DFT results

Crystal & Symmetry & System & Method & Remark & Result & expt. \\
\hline
CaGeH$_{2}$O$_{4}$ & I$\bar{4}$2d & under an applied pressure of 3 GPa & DFT-PBEsol & - & volume 9.9 Å³ per atom & - \\
SeCl4 & P212121 & - & PBE+D3(BJ) & - & volume 26.3 Å³ per atom & SeCl4 (C2/c): volume 27.18 Å³/atom (diffraction) \\
monoclinic O$_{3}$W & P2$_{1}$/c & biaxial ε$_{∥}$ = -1.2%, (100) plane & DFT-PBEsol & - & energy relative to the unstrained cell 1.578 meV/atom; mean in-plane stress, positive in tension -1.061 GPa & - \\
CFe$_{2}$In$_{2}$Se & P4mm & biaxial ε$_{∥}$ = +1.6%, (001) plane & DFT-PBEsol & - & lattice constant a 3.628 Å; density 6.823 g/cm³; mean distance to the nearest neighbour 2.337 Å; shortest distance from In to its first shell of neighbours 2.807 Å; strain normal to the (001) plane -1.890 % & - \\
CoPd5Br2 & - & sheet, on the lattice of CoPd5I2 & DFT-PBEsol & - & density of states within about 0.2 eV of the Fermi level 1.233 states/eV per atom; spin polarisation near the Fermi level -57.77 %; largest spin moment on one atom 2.315 μB & - \\
high-temperature clinoenstatite (MgSiO3) & C2/c & +1.5% biaxial strain in the (001) plane & DFT-PBE & - & energy relative to the unstrained cell 2.552 meV/atom; mean in-plane stress, positive in tension 2.565 GPa & - \\
LiLaVO4 & P4/nmm & no spin & PBEsol+U & - & volume 11.5 Å³ per atom & - \\
ordered InSe$_{0.5}$S$_{0.5}$ & P$\bar{3}$m1 & biaxial ε$_{∥}$ = -3%, (0001) plane & DFT (LDA) & - & computed band gap 0.84 eV & - \\
Mn6AgAlC2 & P4/mmm & - & DFT-PBE & - & net moment 1.09 μB per atom & - \\
Cd$_{3}$Ga$_{2}$O$_{8}$Sn & Cm & biaxial ε$_{∥}$ = +2.4%, (001) plane & r2SCAN+rVV10 & - & mean electron mass 0.19 electron masses & - \\
NaO$_{6}$Si$_{2}$Y & P4/mmm & under an applied pressure of 4 GPa & DFT-PBEsol & - & volume 8.9 Å³ per atom & - \\
In4AlP5 & R3m & +2% uniaxial strain along [0001], other dimensions held & r2SCAN+rVV10 & - & mean electron mass 0.10 electron masses & - \\
anhydrite (CaSO4) & Cmcm & -0.8% uniaxial strain along [100] & DFT-r2SCAN & - & volume 12.6 Å³ per atom & unstrained CaSO4 (Cmcm): volume 12.76 Å³/atom (diffraction) \\
AlAs$_{3}$Ga$_{2}$ & P6$_{3}$mc & - & HSE06@PBE & - & computed band gap 1.50 eV & - \\
MgZn5Se3Te3 & P3m1 & +3.38% shear strain between [11-20] and [0001] & DFT-PBEsol & - & mean distance to the nearest neighbour 2.499 Å; shortest distance from Se to its first shell of neighbours 2.438 Å; longest distance from Se to its first shell of neighbours 2.559 Å & - \\
Mo$_{3}$S$_{4}$Se$_{4}$W & Pm & - & SCAN & - & hole mass (harmonic mean over directions) 0.897 m_e & - \\
WPdGe & P-62m & - & DFT-PBE & - & lowest optical phonon at the zone centre (negative if imaginary) -43.20 cm⁻¹ & - \\
AsLiPb & P4$_{2}$/mmc & - & SevenNet-0 (machine-learned potential) & doubtful: it relaxed to a cell whose proportions differ from the given one's by over 8% & energy of formation -0.18 eV per atom & - \\
Pd$_{2}$Si & Fm$\bar{3}$m & - & DFT-PBE & without LO-TO splitting & top optical phonon 306 cm⁻¹ & - \\
Ag$_{9}$AuInSn & P4mm & - & DFT-PBEsol & - & computed band gap 0.00 eV & - \\
hexagonal Cl$_{3}$Gd & - & +2% strain applied along the [0001] axis & DFT-PBEsol & - & lattice constant a 7.246 Å; lattice constant c 4.126 Å; density 4.666 g/cm³; mean distance to the nearest neighbour 2.811 Å; shortest distance from Gd to its first shell of neighbours 2.811 Å; longest distance from Gd to its first shell of neighbours 2.861 Å & unstrained Cl3Gd (P63/m): density 4.52 g/cm³; unstrained Cl3Gd (hexagonal, P63/m): a = 7.363, c = 4.105 Å \\
Si$_{5}$Sn & P3m1 & shear strain of +2.4% between the [0001] and [11$\bar{2}$0] directions & PET-MAD-S 1.6 (machine-learned potential) & - & energy relative to the unstrained cell 1.481 meV/atom; shear stress 0.912 GPa & - \\
AsGa$_{2}$In$_{3}$N$_{4}$ & Imm2 & - & PET-OMat-S (machine-learned potential) & without LO-TO splitting & top optical phonon 539 cm⁻¹ & - \\
Al$_{3}$CuIn$_{2}$O$_{8}$ & Cm & biaxial ε$_{∥}$ = +1.6%, (001) plane & DFT-r2SCAN & doubtful & density of states within about 0.4 eV of the Fermi level 0.095 states/eV per atom & - \\
HfN$_{6}$Zr$_{5}$ & Cm & - & DFT-r2SCAN & - & computed band gap 0.00 eV & - \\
CuAu-type In$_{0.5}$Ga$_{0.5}$As & - & - & DFT-PBE & - & energy relative to the P3m1 structure -19.16 meV/atom & - \\
Mo$_{2}$N & I4$_{1}$/amd & biaxial ε$_{∥}$ = +2%, (001) plane & MACE-MPA-0 (machine-learned potential) & - & volume 12.5 Å³ per atom & unstrained Mo2N (I41/amd): volume 11.76 Å³/atom (diffraction) \\
AgAu$_{2}$In & P3m1 & - & SevenNet-l3i5 (machine-learned potential) & - & bulk modulus 79 GPa & - \\
FeO$_{6}$Pb$_{2}$Ta & Fm$\bar{3}$m & - & DFT-PBE & - & largest spin moment on one atom 3.996 μB & FeO6Pb2Ta (alloy, R3m): ordered moment 3.08 μB (for Fe, 10 K, neutron powder diffraction) \\
Br$_{4}$Sb & Cmmm & - & PBE+D3(BJ) & - & density 4.571 g/cm³; mean distance to the nearest neighbour 2.704 Å; lattice constant a 8.143 Å; lattice constant b 9.913 Å; lattice constant c 3.973 Å; mean distance from the Br site to its 2 nearest neighbours 2.776 Å & - \\
MnP-type NiSi & Pnma & - & DFT (LDA) & - & density of states within about 0.2 eV of the Fermi level 0.251 states/eV per atom & - \\
NbS$_{2}$Se$_{2}$W & P3m1 & - & PBE+D3(BJ) & - & lattice constant a 3.286 Å; lattice constant c 12.31 Å; density 7.197 g/cm³; mean distance to the nearest neighbour 2.479 Å; shortest distance from Se to its first shell of neighbours 2.546 Å; longest distance from Se to its first shell of neighbours 2.582 Å & - \\